Simulation summary

Compound  Symmetry  Case  measured  Theory  Result
SrClBr  R-3m  +1% biaxial strain in the (11-20) plane, other dimensions held  -  LDA  ΔE vs. the undeformed cell 1.273 meV per atom; mean in-plane stress (negative in compression) 0.811 GPa
MoWO6  P4/n  -  -  DD-r2SCANH  theoretical electronic band gap 2.0 eV
rock-salt HgS  Fm-3m  -  HgS (P3221): band gap 2.0 eV  HISS  theoretical electronic band gap 0.0 eV
Rb3NbSe4  I-43m  -  -  LDA  electron effective mass 0.81 m_e